First-principles data

We ran DD-RSH-CAM on Al₂In₂PAs₃ (space group #156) (+2.4% biaxial (10-10) strain at constant perpendicular cell length) and found that its calculated minimum direct band gap is 1.152 eV.
When trigonal Se is calculated with r2SCANh, the calculated minimum direct band gap is 1.765 eV. When it is measured, the smallest direct gap is 1.95 eV (at an unstated temperature).
When sodium magnesium antimonide (NaMgSb) (space group #129) is calculated with GW (G0W0 from r2SCAN), the calculated minimum direct band gap is 2.107 eV.
When As2SSe2 (space group R-3m) (+3% biaxial strain in the (0001) plane) is calculated with HSE06+D3(BJ), the calculated minimum direct band gap is 0.438 eV, the energy relative to the unstrained structure is 16.75 meV per atom and the mean in-plane stress σ∥ (positive = tensile) is 4.207 GPa.